{"compound": "rhombohedral Mg2TiSiO6", "space_group": "R3, no. 146", "system": "+1.6% (10-10) biaxial strain, out-of-plane dimension fixed", "method": "r2SCAN", "average nearest-neighbour interatomic distance [Å]": 1.867, "minimum first-shell coordination distance d_min of Mg [Å]": 2.037, "largest Mg–ligand distance in the first coordination shell [Å]": 2.208}
{"compound": "rhombohedral ordered Sc0.6In0.4N", "space_group": "R-3m, no. 166", "method": "r2SCAN+rVV10", "calculated band gap [eV]": 1.06}
{"compound": "trigonal CdZnSSe", "space_group": "P3m1, no. 156", "method": "PW91", "lowest zone-center optical phonon frequency (negative if imaginary) [1/cm]": 51.49}
{"compound": "monoclinic YScGa2N4", "space_group": "Cm, no. 8", "method": "PBE", "minimum first-shell coordination distance d_min of N [Å]": 1.983, "largest N–ligand distance in the first coordination shell [Å]": 2.341}
{"compound": "orthorhombic RhCo2Ni", "space_group": "Pmm2, no. 25", "system": "+2.4% axial strain in the [010] direction", "method": "PBE", "V/N [A^3/atom]": 12.0}
{"compound": "1T-PdTe2", "system": "under an applied pressure of 1 GPa", "method": "PET-MAD-S 1.6 (machine-learned potential)", "enthalpy relative to the pyrite phase [meV atom⁻¹]": -58.72}
{"compound": "GaSe", "system": "freestanding sheet", "method": "PET-OMAD-S (machine-learned potential)", "remark": "without LO-TO splitting", "highest-frequency Γ mode without LO–TO splitting [1/cm]": 298}
{"compound": "rhombohedral CuAlO2", "space_group": "R-3m, no. 166", "method": "MACE-MPA-0 (machine-learned potential)", "V/N [A^3/atom]": 9.7, "observed": "volume = 10.04 Å³/atom (diffraction)"}
{"compound": "triclinic SnGeSi2O8", "space_group": "P1, no. 1", "system": "(001) biaxial strain, ε = -3%", "method": "r2SCAN", "elastic strain energy [meV atom⁻¹]": 5.960, "mean in-plane normal stress in the tension-positive convention [GPa]": -1.673}
{"compound": "In4BP3Sb2", "space_group": "Cm", "method": "PET-OMat-S+D3(BJ) (machine-learned potential)", "remark": "without LO-TO splitting", "highest-frequency Γ mode without LO–TO splitting [1/cm]": 647}
{"compound": "orthorhombic Cs2Sn2Cl5Br", "space_group": "Cmmm, no. 65", "method": "PBEsol", "calculated band gap [eV]": 0.43}
{"compound": "TaMoW2", "space_group": "F-43m", "system": "on the lattice of TaNbW2", "method": "SevenNet-0 (machine-learned potential)", "remark": "without LO-TO splitting", "highest-frequency Γ mode without LO–TO splitting [1/cm]": 118}
{"compound": "CdCl2-type CoCl2", "space_group": "R-3m", "method": "LDA+U", "highest spin moment of any atom [Bohr magnetons]": 2.691, "observed": "ordered moment = 3.15 μB (for Co, 4.2 K)"}
{"compound": "monoclinic Na2Bi2S3Te", "space_group": "Cm, no. 8", "system": "+0.8% axial strain in the [100] direction", "method": "PBEsol+D3", "directionally averaged hole effective mass (harmonic mean) [m_e]": 0.715}
{"compound": "trigonal PbSiP2", "space_group": "P3m1, no. 156", "method": "LDA", "V/N [A^3/atom]": 25.2}
{"compound": "rhombohedral Al2O3", "space_group": "R3m, no. 160", "system": "(0001) biaxial strain, ε = +1.5%", "method": "r2SCAN", "V/N [A^3/atom]": 9.2, "observed": "unstrained Al2O3 (R-3c): volume = 8.49 Å³/atom (diffraction)"}
{"compound": "MoSi2-type OsAl2", "system": "(001) biaxial strain, ε = -1.6%", "method": "PET-OMAD-S (machine-learned potential)", "lowest zone-center optical phonon frequency (negative if imaginary) [1/cm]": 245.4}
{"compound": "monoclinic LuAlSe3", "space_group": "C2/m, no. 12", "method": "RPBE", "calculated minimum vertical band gap [eV]": 1.528}
{"compound": "monoclinic CdMn2ZnSe4", "space_group": "Pm, no. 6", "system": "(100) biaxial strain, ε = -1.5%", "method": "PBE", "calculated band gap [eV]": 0.80}
{"compound": "CuCr2O4", "space_group": "Fd-3m", "system": "+0.75% biaxial strain in the (111) plane", "method": "PBE", "V/N [A^3/atom]": 10.6, "observed": "unstrained CuCr2O4 (I41/amd): volume = 10.10 Å³/atom (293 K, diffraction)"}
{"compound": "monoclinic ordered W0.5Mo0.5N", "space_group": "Cm, no. 8", "method": "PBEsol", "remark": "doubtful: it includes the strain energy of another functional's geometry", "ΔHf [eV per atom]": -0.53}
{"compound": "GeSb2S4", "system": "freestanding sheet, -1.2% in-plane uniaxial strain perpendicular to the shortest lattice vector", "method": "rev-vdW-DF2", "elastic strain energy [meV atom⁻¹]": 0.818, "in-plane uniaxial stress (+ tensile, − compressive) [N/m]": -1.104}
{"compound": "tetragonal HfZr2TiO8", "space_group": "P-42m, no. 111", "system": "under an applied pressure of 5 GPa", "method": "r2SCAN0", "calculated minimum vertical band gap [eV]": 6.271}
{"compound": "cubic Ga4PN3", "space_group": "P-43m, no. 215", "system": "under an applied pressure of 10 GPa", "method": "PBE", "calculated band gap [eV]": 0.00}